MACE-MPA-0 (machine-learned potential) gives VNi (space group P4/mmm) an arithmetic mean of the Voigt and Reuss shear moduli of 83.83 GPa, a Hill-averaged Young's modulus of 218.7 GPa, a C11 of 315.4 GPa, a C12 of 109.2 GPa, a C13 of 123.4 GPa and a C33 of 336.3 GPa.

MACE-MPA-0 (machine-learned potential) gives AgSnCl3 (space group P1, #1) an arithmetic mean of the Voigt and Reuss shear moduli of 4.53 GPa, a Hill-averaged Young's modulus of 11.95 GPa, a ν_H of 0.318, a polycrystalline longitudinal sound velocity of 2.287 km s⁻¹, a polycrystalline transverse sound velocity of 1.182 km s⁻¹ and a Debye temperature from elastic constants of 121.5 K.

EAM (force field) predicts that Ti5Mo4Al (space group P4/mmm, #123) has an arithmetic mean of the Voigt and Reuss shear moduli of 65.68 GPa, a Hill-averaged Young's modulus of 171.3 GPa, a C11 of 223.4 GPa, a C12 of 116.5 GPa, a C13 of 116.9 GPa and a C33 of 176.4 GPa.

MACE-MPA-0 (machine-learned potential) gives PbGe5 (space group P2_1/m, #11) an arithmetic mean of the Voigt and Reuss shear moduli of 24.73 GPa, a Hill-averaged Young's modulus of 64.43 GPa, a ν_H of 0.303, a polycrystalline longitudinal sound velocity of 3.795 km s⁻¹, a polycrystalline transverse sound velocity of 2.019 km s⁻¹ and a Debye temperature from elastic constants of 226.7 K.

MACE-MPA-0 (machine-learned potential) predicts that gallium monoarsenide (space group P6_3/mmc, #194) (in the unit cell of AlAs) has an arithmetic mean of the Voigt and Reuss shear moduli of 28.68 GPa, a Hill-averaged Young's modulus of 78.53 GPa, a C11 of 121.7 GPa, a C12 of 83.35 GPa, a C13 of 82.41 GPa and a C33 of 170.4 GPa. As measured, unstrained GaAs (F-43m) has a shear modulus of 46.6 GPa and a Young's modulus of 117 GPa.

PBEsol predicts that Zn3WN4 (space group I-42m) has an arithmetic mean of the Voigt and Reuss shear moduli of 63.12 GPa, a Hill-averaged Young's modulus of 167.5 GPa, a C11 of 220.1 GPa, a C12 of 130.9 GPa and a C13 of 133.6 GPa.

PET-MAD-S 1.6 (machine-learned potential) gives Na2GeSSe2 (space group Cmc2_1, #36) an arithmetic mean of the Voigt and Reuss shear moduli of 10.13 GPa, a Hill-averaged Young's modulus of 26.93 GPa, a ν_H of 0.329, a polycrystalline longitudinal sound velocity of 3.569 km s⁻¹, a polycrystalline transverse sound velocity of 1.801 km s⁻¹ and a Debye temperature from elastic constants of 199.5 K.

HSE06 predicts that TiPtPb (space group F-43m) (on the lattice of HfPtPb) has an arithmetic mean of the Voigt and Reuss shear moduli of 43.71 GPa, a Hill-averaged Young's modulus of 114.5 GPa, a C11 of 152.2 GPa, a C12 of 74.89 GPa, a C44 of 47.44 GPa and a ν_H of 0.310.

EAM (force field) gives Pt3Cu5 (space group I-4m2, #119) an arithmetic mean of the Voigt and Reuss shear moduli of 46.48 GPa, a Hill-averaged Young's modulus of 127.5 GPa, a C11 of 196.3 GPa, a C12 of 145.7 GPa, a C13 of 152.2 GPa and a C33 of 193.4 GPa.

MACE-MPA-0 (machine-learned potential) gives alpha-niobium(IV) oxide an arithmetic mean of the Voigt and Reuss shear moduli of 68.31 GPa, a Hill-averaged Young's modulus of 184.9 GPa, a C11 of 319.8 GPa, a C12 of 131.3 GPa, a C13 of 166.1 GPa and a C33 of 327.2 GPa. In the lab, it shows a shear modulus of 97.7 GPa (tetragonal, 298 K, Hill average from single-crystal constants, ultrasonic pulse), a C11 of 433 GPa (single crystal, 293 K), a C12 of 93 GPa (low-temperature phase (distorted rutile), at low temperature), a C13 of 173 GPa (295 K, ultrasonic velocities) and a C33 of 388 GPa (low-temperature phase (distorted rutile), at low temperature).

MACE-MPA-0 (machine-learned potential) gives Nb4TaC4 (space group I4/m, #87) an arithmetic mean of the Voigt and Reuss shear moduli of 142.1 GPa, a Hill-averaged Young's modulus of 362.0 GPa, a C11 of 467.5 GPa, a C12 of 155.8 GPa, a C13 of 150.9 GPa and a C33 of 557.0 GPa.

vdW-DF2 predicts that Cs3Cu2I (space group P4/mmm) (on the lattice of Cs3Au2I) has an arithmetic mean of the Voigt and Reuss shear moduli of 6.04 GPa, a Hill-averaged Young's modulus of 15.19 GPa, a C11 of 20.34 GPa, a C12 of 5.70 GPa and a C13 of 5.64 GPa.

PET-MAD-S 1.6+D3(BJ) (machine-learned potential) predicts that YAuSnS3 (space group Cmcm) has an arithmetic mean of the Voigt and Reuss shear moduli of 20.75 GPa, a Hill-averaged Young's modulus of 54.89 GPa, a ν_H of 0.323, a polycrystalline longitudinal sound velocity of 3.689 km s⁻¹, a polycrystalline transverse sound velocity of 1.887 km s⁻¹ and a Debye temperature from elastic constants of 218.8 K.

SevenNet-l3i5 (machine-learned potential) gives TmCuGe (space group P6_3mc, #186) an arithmetic mean of the Voigt and Reuss shear moduli of 42.23 GPa, a Hill-averaged Young's modulus of 110.4 GPa, a C11 of 164.6 GPa, a C12 of 79.87 GPa, a C13 of 70.27 GPa and a C33 of 109.8 GPa.

rev-vdW-DF2 predicts that alpha-stannous selenide (space group Pnma, #62) has an arithmetic mean of the Voigt and Reuss shear moduli of 18.35 GPa, a Hill-averaged Young's modulus of 45.64 GPa and a ν_H of 0.243. Experimentally, it has a shear modulus of 16 GPa (α), a Young's modulus of 39 GPa (α) and a Poisson's ratio of 0.37 (ultrasonic pulse echo).

PET-MAD-S 1.6 (machine-learned potential) gives Fr3RbAu4 (space group Pmmm, #47) an arithmetic mean of the Voigt and Reuss shear moduli of 7.32 GPa, a Hill-averaged Young's modulus of 19.08 GPa, a ν_H of 0.304, a polycrystalline longitudinal sound velocity of 1.790 km s⁻¹, a polycrystalline transverse sound velocity of 0.951 km s⁻¹ and a Debye temperature from elastic constants of 92.85 K.

SevenNet-0 (machine-learned potential) predicts that Nb2Fe3Mo (space group R-3m) has an arithmetic mean of the Voigt and Reuss shear moduli of 58.26 GPa, a Hill-averaged Young's modulus of 157.3 GPa, a C11 of 264.9 GPa, a C12 of 146.0 GPa, a C13 of 127.6 GPa and a C33 of 248.3 GPa.

PBEsol predicts that CaB2Se4 (space group Cccm, #66) has an arithmetic mean of the Voigt and Reuss shear moduli of 28.09 GPa, a Hill-averaged Young's modulus of 69.59 GPa, a ν_H of 0.239, a polycrystalline longitudinal sound velocity of 4.314 km s⁻¹ and a polycrystalline transverse sound velocity of 2.527 km s⁻¹.

MACE-MPA-0 (machine-learned potential) gives Ca4MgSe5 (space group R-3m, #166) an arithmetic mean of the Voigt and Reuss shear moduli of 32.58 GPa, a Hill-averaged Young's modulus of 80.80 GPa, a C11 of 92.41 GPa, a C12 of 31.11 GPa, a C13 of 31.67 GPa and a C33 of 92.44 GPa.

MACE-MPA-0 (machine-learned potential) gives BaVO3 (space group P21/m) (on the lattice of SrVO3) (remark: doubtful: it relaxed to a cell whose proportions differ from the given one's by over 8%) an arithmetic mean of the Voigt and Reuss shear moduli of 16.08 GPa, a Hill-averaged Young's modulus of 43.80 GPa, a ν_H of 0.362, a polycrystalline longitudinal sound velocity of 3.967 km s⁻¹, a polycrystalline transverse sound velocity of 1.845 km s⁻¹ and a Debye temperature from elastic constants of 242.4 K.

EAM (force field) predicts that WPt7 (space group I4/mmm, #139) has an arithmetic mean of the Voigt and Reuss shear moduli of 47.26 GPa, a Hill-averaged Young's modulus of 133.1 GPa, a C11 of 282.0 GPa, a C12 of 218.0 GPa, a C13 of 222.9 GPa and a C33 of 283.6 GPa.

r2SCAN gives manganese fluorotitanate (space group P-1, #2) an arithmetic mean of the Voigt and Reuss shear moduli of 22.21 GPa, a Hill-averaged Young's modulus of 43.97 GPa, a largest local spin magnetic moment μ_spin of 4.392 Bohr magnetons, a ν_H of -0.010, a polycrystalline longitudinal sound velocity of 3.673 km s⁻¹ and a polycrystalline transverse sound velocity of 2.610 km s⁻¹.

GFN1-xTB (tight binding) gives Pb4ZnSeTe4 (space group I4/mmm, #139) an arithmetic mean of the Voigt and Reuss shear moduli of 32.00 GPa, a Hill-averaged Young's modulus of 84.90 GPa, a C11 of 122.1 GPa, a C12 of 102.5 GPa, a C13 of 33.20 GPa and a C33 of 156.4 GPa.

SevenNet-l3i5 (machine-learned potential) gives MgY2HfO6 (space group R-3) an arithmetic mean of the Voigt and Reuss shear moduli of 61.91 GPa, a Hill-averaged Young's modulus of 153.9 GPa, a C11 of 289.6 GPa, a C12 of 115.4 GPa, a C13 of 29.78 GPa and a C33 of 108.9 GPa.

CHGNet 0.3.0 (machine-learned potential) predicts that TlNiAlF6 (space group P312) has an arithmetic mean of the Voigt and Reuss shear moduli of 14.20 GPa, a Hill-averaged Young's modulus of 37.71 GPa, a C11 of 76.99 GPa, a C12 of 35.32 GPa, a C13 of 21.90 GPa and a C33 of 40.69 GPa.

PET-OMat-S (machine-learned potential) predicts that PtIn4 (space group Im-3m, #229) has an arithmetic mean of the Voigt and Reuss shear moduli of 12.67 GPa, a Hill-averaged Young's modulus of 35.54 GPa, a C11 of 82.42 GPa, a C12 of 50.01 GPa, a C44 of 10.74 GPa and a ν_H of 0.403.

EAM (force field) predicts that PtNi5 (space group P-62m) has an arithmetic mean of the Voigt and Reuss shear moduli of 71.34 GPa, a Hill-averaged Young's modulus of 190.5 GPa, a C11 of 313.0 GPa, a C12 of 170.9 GPa, a C13 of 118.4 GPa and a C33 of 297.1 GPa.

PET-OMat-S (machine-learned potential) predicts that Ti2Co7 (space group Fmmm) has an arithmetic mean of the Voigt and Reuss shear moduli of 75.20 GPa, a Hill-averaged Young's modulus of 196.6 GPa, a ν_H of 0.307, a polycrystalline longitudinal sound velocity of 5.848 km s⁻¹, a polycrystalline transverse sound velocity of 3.084 km s⁻¹ and a Debye temperature from elastic constants of 450.1 K.

r2SCAN predicts that rock salt indium mononitride (space group Fm-3m, #225) (pressurized to 1 GPa) has an arithmetic mean of the Voigt and Reuss shear moduli of 111.3 GPa, a Hill-averaged Young's modulus of 279.4 GPa, a C11 of 301.9 GPa, a C12 of 135.1 GPa and a C44 of 134.9 GPa.

PET-OMat-S (machine-learned potential) gives CaPb2Te3 (space group Immm, #71) an arithmetic mean of the Voigt and Reuss shear moduli of 20.64 GPa, a Hill-averaged Young's modulus of 52.47 GPa, a ν_H of 0.271, a polycrystalline longitudinal sound velocity of 3.138 km s⁻¹, a polycrystalline transverse sound velocity of 1.758 km s⁻¹ and a Debye temperature from elastic constants of 178.6 K.

PET-OMAD-S (machine-learned potential) predicts that L12 VIr3 (pressurized to 2 GPa) has an arithmetic mean of the Voigt and Reuss shear moduli of 217.4 GPa, a Hill-averaged Young's modulus of 534.2 GPa, a C11 of 538.3 GPa, a C12 of 223.2 GPa, a C44 of 269.7 GPa and a ν_H of 0.229.

EAM (force field) predicts that Fe2Ni3Cu (space group P4/mmm) has an arithmetic mean of the Voigt and Reuss shear moduli of 60.11 GPa, a Hill-averaged Young's modulus of 157.7 GPa, a C11 of 258.2 GPa, a C12 of 41.18 GPa, a C13 of 120.3 GPa and a C33 of 173.2 GPa.